Calculated properties

revPBE run on elpasolite Rb2NaScF6 finished: volume = 17.5 A^3/atom
PET-OMat-S (machine-learned potential) run on Sn2PbGe8Si3 [Cm] finished: volume = 25.7 A^3/atom
DFT-LDA run on β-Cu2HgI4 [I-42m] finished: volume = 30.3 A^3/atom [lab value: volume 32.45 Å³/atom (diffraction)]
PET-OMat-S (machine-learned potential) run on ordered In0.5Ga0.5P [Pmc2_1] finished: volume = 23.5 A^3/atom
GGA-PBE run on ordered K0.5Na0.5Ta0.5Nb0.5O3 [F-43m] finished: volume = 12.8 A^3/atom
GGA-PBEsol run on rutile HfO2 finished: volume = 12.5 A^3/atom [lab value: HfO2 (P21/c): volume 11.53 Å³/atom (diffraction)]
PET-OMat-S (machine-learned potential) run on Ti2ZrVGe2Si6 [C222] finished: volume = 15.0 A^3/atom
SevenNet-l3i5 (machine-learned potential) run on alpha-Pt2Si (remark: doubtful) finished: volume = 15.8 A^3/atom [lab value: volume 15.49 Å³/atom (diffraction)]
r²SCAN run on HfMoN2 [P-6m2] finished: volume = 10.8 A^3/atom
SevenNet-l3i5 (machine-learned potential) run on YLuGe2O7 [C2] finished: volume = 14.1 A^3/atom
GGA-PBEsol run on Au2PdBi [P4/mmm] finished: volume = 18.8 A^3/atom
r²SCAN run on Ti2HfCN2 [I4/mmm] finished: volume = 10.6 A^3/atom
SevenNet-0 (machine-learned potential) run on Sc8Te [P-62m] finished: volume = 24.4 A^3/atom
WC run on Li2TaNbO6 [R3] finished: volume = 10.6 A^3/atom
SevenNet-0 (machine-learned potential) run on ScInSi2O7 [C2] finished: volume = 12.1 A^3/atom
r2SCAN+rVV10 run on PbCdTe2 [R-3m] finished: volume = 30.8 A^3/atom
MACE-MPA-0 (machine-learned potential) run on CsRbO [F-43m] finished: volume = 29.2 A^3/atom
PET-OMat-S (machine-learned potential) run on LuF3 [P-3m1] finished: volume = 13.8 A^3/atom
PET-MAD-S 1.6 (machine-learned potential) run on Ta2CN [Imm2] finished: volume = 11.1 A^3/atom
Stillinger-Weber (force field) run on ordered ZnSe0.2Te0.8 [Imm2] finished: volume = 27.2 A^3/atom
Stillinger-Weber (force field) run on CdZn2SeTe2 [P3m1] finished: volume = 28.0 A^3/atom
GGA-PBEsol run on ordered In0.5Al0.5P [P3m1] finished: volume = 22.8 A^3/atom
PET-OMat-S (machine-learned potential) run on ordered Ta1.5Nb1.5C2P [R32] finished: volume = 15.4 A^3/atom
PBEsol+D3 run on zinc-blende GaAs [F-43m] finished: volume = 22.6 A^3/atom [lab value: volume 22.59 Å³/atom (diffraction)]